Crystal, Symmetry, System, Theory, Remark, Calculated band gap [eV], observed
SrMgZn2F8, Cmmm, -, HSEsol, -, 7.12, -
Ni2AuSn2Sb2, "R-3m, no. 166", "(10-11) face, film thickness 3.7 Å", SG4, -, 0.00, -
In6GaP3Sb4, "Cm, no. 8", -, PBE0, -, 0.87, -
TiTe2 (titanium(IV) telluride), "P6_3mc, no. 186", "2D sheet, layer count 2", HSE06+D3(BJ), -, 0.00, "bulk TiTe2 (P-3m1): band gap 0 eV (metallic, no gap)"
PdNb2S6, "C2/m, no. 12", -, rev-vdW-DF2, -, 0.00, -
HgS, Pmmn, "(100) surface, 8.4 Å film", HSE, -, 1.72, "bulk HgS (α (cinnabar), P3121): band gap 2.03 eV (298 K, direct)"
HfZrIBr3Cl2, "P1, no. 1", -, HSE06+D3(BJ), "doubtful: the cells may differ in a second way, such as a distortion that only some of them made, so their differences needn't come from the stated change", 0.82, -
Mo4Cr3, I4/mmm, -, r²SCAN, -, 0.00, -